{"compound": "SrPd5P3", "space_group": "Cmcm", "method": "r²SCAN", "Pd 4d electron count per atom (filled states)": 9.2, "DOS-weighted average of E − EF over occupied Pd 4d states [eV]": -3.69, "P 3p electron count per atom (filled states)": 3.7, "DOS-weighted average of E − EF over occupied P 3p states [eV]": -4.44}
{"compound": "Ni₃Ir₃Ga₂", "space_group": "Pmmm, No. 47", "method": "r²SCAN", "Fermi-level density of states g(EF) in the presence of SOC [per eV per atom]": 0.60}
{"compound": "Nb₆Mo₅Si", "space_group": "Immm, No. 71", "method": "r²SCAN", "spectral width of the hyperbolic regime [eV]": 0.00, "average interband ε₂ between 800 and 2500 nm": 59}
{"compound": "CaAg2Al", "space_group": "R-3m", "method": "r²SCAN", "Im ε_inter at ħω = 0.5 eV": 51, "Im ε_inter at ħω = 0.75 eV": 42, "Im ε_inter at ħω = 1 eV": 17, "Im ε_inter at ħω = 1.25 eV": 8.9, "Im ε_inter at ħω = 1.5 eV": 5.8, "Im ε_inter at ħω = 2 eV": 3.8}
{"compound": "CuGeTeO6", "space_group": "C2/c", "method": "HSE06", "computed band gap [eV]": 3.82}
{"compound": "CoCO3", "space_group": "Pnma", "method": "r2SCAN+U shifted to the HSE06 gap", "refractive index n (λ → ∞)": 1.79, "optical permittivity ε_opt": 3.21, "index of refraction n for 589 nm light": 1.82, "static electronic birefringence": 0.147, "589 nm birefringence": 0.157, "Abbe number Vd": 43, "lab value": "CoCO3 (R-3c): refractive index = 1.855 (at 589 nm, in the basal plane); CoCO3 (phase not stated): size of the birefringence = 0.00025 (single crystal, at 590 nm, 4.2 K, spontaneous magnetic birefringence in basal plane, light propagating along c)"}
{"compound": "Ca₂Sc₃Sb₄", "space_group": "P2₁/c, No. 14", "method": "r2SCAN+rVV10", "heat of formation [eV/atom]": -1.15}
{"compound": "Fe₅B₂P", "space_group": "I4/mcm, No. 140", "method": "r²SCAN", "Im ε_inter at ħω = 0.5 eV": 79, "Im ε_inter at ħω = 0.75 eV": 54, "Im ε_inter at ħω = 1 eV": 41, "Im ε_inter at ħω = 1.25 eV": 27, "Im ε_inter at ħω = 1.5 eV": 23, "Im ε_inter at ħω = 2 eV": 17}
{"compound": "VFeCoGe", "space_group": "F4̄3m, No. 216", "method": "r²SCAN", "Ge 4s electron count per atom (filled states)": 1.4, "DOS-weighted average of E − EF over occupied Ge 4s states [eV]": -10.39, "Ge 4p electron count per atom (filled states)": 3.3, "DOS-weighted average of E − EF over occupied Ge 4p states [eV]": -4.74}
{"compound": "RbNaCoI₄", "space_group": "P2₁/m, No. 11", "method": "r2SCAN+U+rVV10", "mean Co spin moment together with the spin it induces in its surroundings [μB]": 3}
{"compound": "Ba₃B₂S₆", "space_group": "C2/m, No. 12", "method": "r2SCAN+rVV10", "electron effective mass mn* (density of states) [m_e]": 1.4, "electron effective density of states (Nc) at 300 K [per cm³]": 4e+19, "gap to the next-higher conduction band [eV]": 0.19, "valence-band hole effective mass [m_e]": 0.72, "valence-band density-of-states effective mass [m_e]": 1.3, "valence-band effective DOS at 300 K [per cm³]": 3.8e+19}
{"compound": "Fr₂SiCl₆", "space_group": "Fm3̄m, No. 225", "method": "r2SCAN+rVV10 shifted to the HSE06 gap", "photon energy at which the direct absorption coefficient reaches 10 μm⁻¹ [eV]": 7.94, "linear absorption coefficient (direct transitions, 589 nm) [per μm]": 0.00, "theoretical maximum power conversion efficiency of a 0.5 μm thick solar cell from direct absorption [%]": 0.0}
{"compound": "YRuSi₂", "space_group": "Pnma, No. 62", "method": "r²SCAN", "ρλ along the worst axis [×10⁻¹⁶ Ω m²]": 47.2}
{"compound": "YAgGa₂", "space_group": "Cmcm, No. 63", "method": "r²SCAN", "plasma frequency [eV]": 4.28, "square root of the mean-square Fermi velocity [×10⁵ m/s]": 6.21, "figure of merit ρ0λ [×10⁻¹⁶ Ω m²]": 17.8, "minimum plasma frequency [eV]": 3.91, "maximum plasma frequency [eV]": 4.71, "product of resistivity and electron mean free path along the most favourable axis [×10⁻¹⁶ Ω m²]": 15.2}
{"compound": "La6CuGa5", "space_group": "Cmmm", "method": "r²SCAN", "La-5d N(EF) per eV per La atom": 0.98, "La-4f N(EF) per eV per La atom": 0.11, "Cu-3d N(EF) per eV per Cu atom": 0.27, "Ga-4s N(EF) per eV per Ga atom": 0.035, "Ga-4p N(EF) per eV per Ga atom": 0.60}
{"compound": "K₃Ba₂PaO₆", "space_group": "C2/m, No. 12", "method": "r²SCAN", "electron band mass [m_e]": 6.90}